Computed values

PBEsol gives ZrSc$_{3}$C$_{3}$ [I4$_{1}$32, cubic] a ρ of 4.25 g cm⁻³, an E$_{hull}$ (compound itself excluded from the hull) of 36 meV per atom and a DOS(E$_{F}$) of 0.30 per eV per atom.
r²SCAN+rVV10 gives AlGaS$_{3}$ [R3m, rhombohedral] a magnetic moment of 0.0 μB/atom.
r²SCAN predicts that Y$_{4}$Si$_{2}$O$_{7}$S$_{3}$ [I4$_{1}$/amd, tetragonal] (face: (0 0 1)) has an average surface energy γ$_{avg}$ of the Wulff particle of 1.02 J/m^2, an area fraction of the dominant facet family in the Wulff shape of 53 %, an ECS flatness of 1.4, an elongation of the Wulff shape of 1, an ECS sphericity of 0.92 and a ΔE$_{f}$ (5 nm particle) of -3.050 eV/atom.
vdW-DF3-opt2 gives PbSnSe2 [Amm2] a ρ of 7.31 g cm⁻³ and an E$_{hull}$ (compound itself excluded from the hull) of 25 meV per atom.
HSE06 predicts that Al$_{4}$GeO$_{8}$ [P2$_{1}$/c, monoclinic] has a computed bandgap energy of 5.8 eV.
r²SCAN predicts that ordered Hf$_{2.5}$Zr$_{0.5}$S$_{4}$ [Pm, monoclinic] has an incompressibility of 102 GPa.
r²SCAN predicts that NdTaO4 [Pbca] has an average volume per atom of 15 A^3/atom. Experimentally, NdTaO4 (C2/c) has a volume of 13.06 Å³/atom (diffraction).
r²SCAN gives germanium(IV) sulfide (GeS$_{2}$) [I$\bar{4}$2d, tetragonal] a computed bandgap energy of 3.0 eV. In the lab, GeS2 (amorphous) shows an optical gap of 3.07 eV.
r²SCAN predicts that Al$_{18}$Mg$_{5}$Na$_{2}$O$_{32}$F$_{2}$ [R3m, rhombohedral] has a modulus of rigidity (G) of 57 GPa and a tensile modulus of 151 GPa.
r²SCAN gives CrAlSr$_{2}$O$_{5}$ [Ima2, orthorhombic] a formation energy per atom of -3.0 eV/atom.
r²SCAN gives Pt2ZnAl [P4/mmm] an average volume per atom of 14 A^3/atom.
r²SCAN gives Pt$_{2}$Ca$_{3}$ [R$\bar{3}$, rhombohedral] (elements: metals) (remark: another defect is cheaper) a lowest formation energy of an A$_{B}$ + B$_{A}$ antisite defect pair of 2.63 eV.
r²SCAN predicts that the (001) facet of Ga$_{2}$Ge$_{2}$S$_{5}$ [Pna2$_{1}$, orthorhombic] has a surface energy σ of 0.4 J/m^2.
r²SCAN predicts that RaBe13 [Fm-3c] has a ρ of 3.67 g cm⁻³, an E$_{hull}$ (compound itself excluded from the hull) of 122 meV per atom, an E$_{coh}$ of 3.51 eV/atom and a DOS(E$_{F}$) of 0.11 per eV per atom.
HSE06 predicts that Sm$_{2}$Te$_{3}$O$_{12}$ [P$\bar{3}$m1, trigonal] (remark: 4f levels left out) has a computed bandgap energy of 4.1 eV.
r²SCAN+rVV10 predicts that WLi$_{2}$SiN$_{4}$ [I$\bar{4}$2m, tetragonal] has a modulus of rigidity (G) of 72 GPa and a tensile modulus of 181 GPa.
r²SCAN gives Mg2ZnBeTe4 [I-42m] a magnetic moment of 0.0 μB/atom.
r²SCAN+rVV10 predicts that TiPbI$_{6}$ [C2/c, monoclinic] has a ρ of 5.43 g cm⁻³, an E$_{hull}$ (compound itself excluded from the hull) of 48 meV per atom and an E$_{coh}$ of 2.85 eV/atom.
r²SCAN gives Al$_{2}$Rh [I4/mmm, tetragonal] a ρ of 6.22 g cm⁻³, an E$_{hull}$ (compound itself excluded from the hull) of 43 meV per atom, an E$_{coh}$ of 5.04 eV/atom and a DOS(E$_{F}$) of 0.26 per eV per atom.
r²SCAN predicts that the (101) surface of Fe4GaB4 [Immm] has a surface energy σ of 2.0 J/m^2.
r²SCANh gives Al38VN39 [P31m] (remark: the magnetic order is undecided) a magnetic moment of 0.0 μB/atom.
r²SCAN predicts that Hf$_{3}$ScC$_{4}$ [I4/m, tetragonal] has a ρ of 10.41 g cm⁻³, an E$_{hull}$ (compound itself excluded from the hull) of 46 meV per atom, an E$_{coh}$ of 7.61 eV/atom and a DOS(E$_{F}$) of 0.29 per eV per atom.
HSE06 predicts that ZnPtHfMg [F$\bar{4}$3m, cubic] has a computed bandgap energy of 0.5 eV.
r²SCAN+rVV10 gives the (010) facet of barium hexathiohypodiphosphate (Ba$_{2}$P$_{2}$S$_{6}$) [P$\bar{1}$, triclinic] a surface energy σ of 0.3 J/m^2.
r²SCAN predicts that PdMgTeO$_{6}$ [P$\bar{3}$1c, trigonal] has a ρ of 5.83 g cm⁻³, an E$_{hull}$ (compound itself excluded from the hull) of -13 meV per atom and an E$_{coh}$ of 4.14 eV/atom.
r²SCANh predicts that TiHf$_{5}$Li$_{12}$N$_{12}$ [P1, triclinic] has a computed bandgap energy of 2.6 eV.
r²SCAN gives the (01$\bar{1}$2) facet of yttrium monoselenide (YSe) [R3m, rhombohedral] a ΔE_N* (r2SCAN) of -1.32 eV.
r²SCAN gives ordered IrGa$_{0.5}$Al$_{0.5}$ [Fm$\bar{3}$m, cubic] a root-mean-square Fermi speed ⟨v_F²⟩^(1/2) of 6.97 10⁵ m/s, an unscreened plasma frequency along a of 4.59 eV, a plasma energy along the b direction of 4.59 eV and a plasma frequency ω$_{p}$ along c of 4.59 eV.
r²SCAN gives Pd$_{29}$NiCs$_{2}$S$_{4}$ [P1, triclinic] an E$_{hull}$ (compound itself excluded from the hull) of 69 meV per atom and a DOS(E$_{F}$) of 1.01 per eV per atom.
the study of doping limits (r²SCAN+rVV10, against HSE06's band edges) predicts that Hg$_{6}$SiSe$_{8}$ [P$\bar{4}$2m, tetragonal] has a p-type dopability limit above the valence band edge of 0.28 eV and an n-type doping limit below the conduction band minimum of -0.47 eV.
r²SCAN+rVV10 predicts that In$_{2}$BaSe$_{4}$ [Pnma, orthorhombic] has an incompressibility of 59 GPa.
r²SCAN gives Hg$_{2}$Ti [P6$_{3}$/mmc, hexagonal] (non-spin-polarized) an average volume per atom of 20 A^3/atom.